Computed values

At the r2SCAN level, Lu₂Os₂O₇ pyrochlore shows a ρ_calc of 10.89 g/cc and a crystal binding energy relative to isolated atoms of 6.40 eV per atom.
According to r²SCAN+rVV10, r-BN in R3m, no. 160 has a ρ_calc of 2.34 g/cc, an energy above the lowest-energy combination of other phases of -1229 meV atom⁻¹ and a crystal binding energy relative to isolated atoms of 6.96 eV per atom. Experiment gives it a density of 2.25 g/cm³ (rhombohedral). Experiment gives BN (F-43m) a cohesive energy of 6.76 eV per atom (with the zero-point energy taken out).
According to r²SCANh, Zn16ReP7N24 in Cm has a volume per atom of 11 Å^3/atom.
According to r2SCAN, MgMoB4 in Pbam has an E_f of -0.2 eV per atom.
At the r2SCAN level, the (0001) surface of Zr4C3S in P63/mmc shows a surface energy per unit area of 1.5 J/m².
According to r2SCAN, MgZnMoO₅ in C2/m, no. 12 has a volume per atom of 14 Å^3/atom.
At the r²SCAN+U level, InMoO4 in Cmmm shows a ρ_calc of 6.31 g/cc and an energy above the lowest-energy combination of other phases of 8 meV atom⁻¹.
At the r2SCAN level, Ta8W11SnBi in P4mm shows an average surface energy of the equilibrium crystal shape of 0.66 J/m², a fraction of the Wulff shape covered by the predominant {hkl} family of 83 %, an ECS flatness of 9.46, an elongation of the equilibrium crystal habit of 1 and an equilibrium morphology sphericity of 0.45.
According to r2SCAN, Pb₃CuRu₄O₁₄ in R3̄m, no. 166 has an E_f of -1.1 eV per atom.
According to HSE06+D3, (NH₄)₈MnO₄(IO₄)₇ in P4̄, no. 81 has a theoretical E_g^SOC of 3.93 eV, a ρ_calc of 3.00 g/cc and an energy above the lowest-energy combination of other phases of 372 meV atom⁻¹.
According to the study of a defect in HSE06 (with r²SCAN+rVV10's lattice and size correction), Hᵢ in GaAl₆Sb₇ in P6₃, no. 173 has a HSE06 donor charge transition level below the conduction band minimum of 0.96 eV, an E_A − E_VBM of the defect (HSE06) of 0.53 eV, an ionisation energy of the defect's deepest level with respect to the nearer band edge (HSE06) of 0.53 eV and an E_f(H_i⁺, E_F = E_VBM) from HSE06 referenced to H₂(g) of 1.51 eV.
According to r2SCAN, CaHgO₂ in R3̄m, no. 166 has a G of 17 GPa and a Young's modulus of elasticity of 48 GPa.
According to r2SCAN, Hf2Ti6N8Te in I4/mmm has a theoretical energy gap of 0.0 eV.
According to r2SCAN, Mn₅RuN₂ in Cmmm, no. 65 (remark: the magnetic order is undecided) has a maximum local magnetic moment of 3.34 Bohr magnetons, a magnetisation μ_0M of 0.46 T, a magnitude of the spin polarisation P at the Fermi energy of 24 % and a ferromagnetic stabilization energy relative to the lowest competing magnetic order of -222 meV per magnetic atom.
At the r2SCAN level, the (001) face of LaCo₃Al₃ in P4/nmm, no. 129 shows a WF of 2.4 eV.
According to r²SCAN+rVV10, the (101) face of Ag₂BeSnSe₄ in I4̄, no. 82 has a surface energy per unit area of 0.5 J/m².